DFT results

crystal & space group & system & theory & remark & result & measured \\
\hline
VPd3 & Pm-3m & - & r²SCAN+rVV10 & - & V/N 14.4 Å^3/atom & VPd3 (I4/mmm): volume 14.34 Å³/atom (diffraction) \\
Cd4ZnHgSe6 & Cm & - & r2SCAN & - & harmonic mean of the directional hole effective masses 0.183 m₀; Γ-point frequency of the computational cell's topmost phonon branch 205.8 cm⁻¹; E_mix (ref. Cd2HgSe3 and Cd2ZnSe3, both P3m1) -1.759 meV/atom & - \\
triclinic LiAgMgSiSe3Te & P1 & - & HSE06 & - & theoretical energy gap 2.20 eV & - \\
Zn4SSe3 & Pmmm & - & HSE06 & - & V/N 18.3 Å^3/atom & - \\
trigonal SrMgCd2Zn2 & P-3m1 & - & HSE03 & - & V/N 24.0 Å^3/atom & - \\
rhombohedral Pb3Sn2Se4Te & R3m & +6.75% shear strain between [0001] and [1-100] & HISS & - & theoretical min. direct gap 0.546 eV & - \\
orthorhombic SrPbO2 & Pmc2_1 & - & HSE06 & - & theoretical energy gap 2.14 eV & - \\
CrSiTe3 & R-3 & +2.4% uniaxial strain along [1-100] & HSE06+D3(BJ) & - & theoretical energy gap 0.77 eV & unstrained CrSiTe3 (layered rhombohedral R-3): band gap 0.4 eV (single crystal, 300 K, UV-visible absorption) \\
tetragonal YPd2Ge2 & I4/mmm & +0.5% uniaxial strain along [100] & vdW-DF3-opt1 & - & electronic density of states near the Fermi level (within about 0.2 eV) 0.514 states/eV per atom & - \\
trigonal Ge2Si & P3m1 & - & PBEsol on HSE06 bands + spin-orbit coupling & doubtful & basal-plane hole mobility at 300 K 2250 cm² V⁻¹ s⁻¹; out-of-plane (c-axis) hole mobility at 300 K 1215 cm² V⁻¹ s⁻¹; average hole mobility in the strained plane at 300 K 2250 cm² V⁻¹ s⁻¹; hole mobility perpendicular to the strained plane at 300 K 1215 cm² V⁻¹ s⁻¹ & - \\
rhombohedral CdZnO2 & R3m & - & r2SCAN & doubtful & directionally averaged lattice thermal conductivity κ_L at 300 K 6.879 W/m-K; lattice thermal conductivity κ_L along c at 300 K 4.074 W/m-K; isotropic average of the lattice thermal conductivity tensor at 300 K in the absence of isotopic disorder 7.072 W/m-K & - \\
β-BaZn2As2 & - & - & HISS & - & theoretical min. direct gap 1.016 eV & - \\